crystal & space group & system & observed & theory & remark & result \\
\hline
TiMo & Pm-3m & - & - & PBE & - & formation energy -0.02 eV/atom \\
CsCl-type IrAl & - & - & - & PBEsol & - & K_0 248 GPa \\
β-Sn & I41/amd & -1% biaxial strain in the (001) plane & unstrained Sn (white tin, I41/amd): density 7.28 g/cm³ (293 K); unstrained Sn (β, I41/amd): a = 5.831, c = 3.182 Å & PBEsol & - & lattice parameter a 5.770 Å; lattice parameter c 3.182 Å; mass density 7.444 g/cm³; avg. NN distance r_NN 2.993 Å; distance from tin to the closest atom in its first coordination shell 2.993 Å; maximum distance from Sn to its first-shell neighbors 3.182 Å \\
hexagonal Li3P & P63/mmc & ε_biax = +1% in the (0001) plane & - & PET-OMat-S (machine-learned potential) & without LO-TO splitting & highest Γ-point phonon frequency 478 1/cm \\
TaAl3 & P4/mmm & - & - & LDA & - & N(E) within ~0.2 eV of E_F 0.414 states/eV per atom; average electron speed at the Fermi level 5.897 10⁵ m/s \\
AlB2-type LuB2 & - & - & - & PET-MAD-S 1.6 (machine-learned potential) & - & lowest optical phonon frequency at Γ (imaginary shown as negative) 335.0 1/cm \\
zinc-blende AlAs & F-43m & - & Poisson's ratio 0.3 (zincblende), Knoop hardness 5 GPa, longitudinal speed of sound 5.7 km/s (approximate, derived from GaAs/AlAs superlattice line frequencies with elastic model, along growth axis, Raman folded acoustic phonons), Debye temperature 416 K (single crystal) & PBEsol & - & isotropic Poisson ratio (VRH) 0.267; empirically estimated Vickers hardness 5.996 GPa; polycrystalline longitudinal sound velocity 5.807 km/s; polycrystalline shear wave velocity 3.273 km/s; Debye temperature from elastic wave velocities 382.2 K \\
cubic CdSe & F-43m & ε_biax = +2.4% in the (111) plane & unstrained CdSe (P63mc): hole mass 0.6 m_e & rSCAN & - & direction-averaged hole mass m_h (harmonic mean) 0.256 m₀ \\
rock-salt NaCl & Fm-3m & ε = +1.6% along [110], all other strain components zero & - & PBEsol & - & E_strained − E_unstrained 0.394 meV atom⁻¹; uniaxial stress (+ tensile, − compressive) 0.706 GPa \\
AlBPSb & P3m1 & pressurized to 6 GPa & - & PBEsol+D3(BJ) & - & theoretical min. direct gap 1.299 eV \\
CoPtNiAl3 & P4mm & - & - & PBEsol & - & cell volume per atom 12.4 Å³ per atom \\
Ti4Al2CN & P-3m1 & - & - & LDA & - & N(E) within ~0.2 eV of E_F 0.451 states/eV per atom \\
CdAs2 & I4122 & ε_biax = -0.8% in the (001) plane & - & PET-OMat-S (machine-learned potential) & - & cell volume per atom 26.4 Å³ per atom \\
Heusler NbRu2Al & - & pressurized to 9 GPa & - & PET-OMAD-S (machine-learned potential) & - & G_VRH 139.0 GPa; E_VRH 355.8 GPa; elastic tensor component C11 454.9 GPa; elastic tensor component C12 176.8 GPa; elastic tensor component C44 138.9 GPa; isotropic Poisson ratio (VRH) 0.280 \\
α-Ti & - & pressurized to 1.5 GPa & Ti (P63/mmc) at ambient pressure: plasma energy 2.52 eV (Drude fit by eye to infrared optical constants) & optB88-vdW & - & N(E) within ~0.2 eV of E_F 1.079 states/eV per atom; average electron speed at the Fermi level 2.565 10⁵ m/s; direction-averaged ω_p 3.931 eV; intraband plasma energy for polarisation parallel to the basal plane 3.894 eV; intraband plasma frequency ω_p (E ∥ c) 4.004 eV; orientationally averaged ρλ figure of merit 11.44 10⁻¹⁶ Ω m² \\
c-BAs & - & - & - & MS2 & - & direction-averaged hole mass m_h (harmonic mean) 0.259 m₀ \\
c-BP & - & ε_biax = +1.5% in the (001) plane & unstrained BP (F-43m): volume 11.68 Å³/atom (diffraction) & GFN1-xTB (tight binding) & - & cell volume per atom 12.2 Å³ per atom \\
zinc-blende CdS & F-43m & ε_biax = -3.6% in the (001) plane & - & PET-MAD-S 1.6 (machine-learned potential) & - & E_strained − E_unstrained 8.961 meV atom⁻¹; avg. in-plane stress (+ = tension) -1.675 GPa \\
CsCl-type AuZn & - & pressurized to 5 GPa & - & PBEsol & without LO-TO splitting & highest Γ-point phonon frequency 158 1/cm \\
OsC2 & Pmmn & - & - & r2SCAN & - & formation energy 0.94 eV/atom \\
Co2ZrSi2 & I4/mmm & pressurized to 20 GPa & - & PBEsol & - & cell volume per atom 12.1 Å³ per atom \\
ordered K0.75Li0.25Br & Pm-3m & - & - & r2SCAN & - & theoretical energy band gap 4.77 eV \\
InAuPdGe & P3m1 & - & - & PBE & - & formation energy -0.25 eV/atom \\
ordered CdS0.5Se0.5 & P3m1 & - & - & Stillinger-Weber (force field) & - & cell volume per atom 26.2 Å³ per atom \\